DFT results

NaO4Cl in P42/nmc
functional: DFT (PBEsol)
volume: 14.1 Å³/atom
expt.: NaO4Cl (Cmcm): volume = 13.58 Å³/atom (diffraction)

HfZrTaO$_6$ in I4mm
functional: MACE-MPA-0 (machine-learned potential)
volume: 10.9 Å³/atom